## IrO2 (space group P42/mnm), -2.25% biaxial strain in the (100) plane
optB88-vdW results
cell volume per atom: 10.7 Å³/atom
experiment: unstrained IrO2 (P42/mnm): volume 10.68 Å³/atom (diffraction)

## Hf2VB6 (space group R-3m)
PET-OMAD-S (machine-learned potential) results
cell volume per atom: 9.1 Å³/atom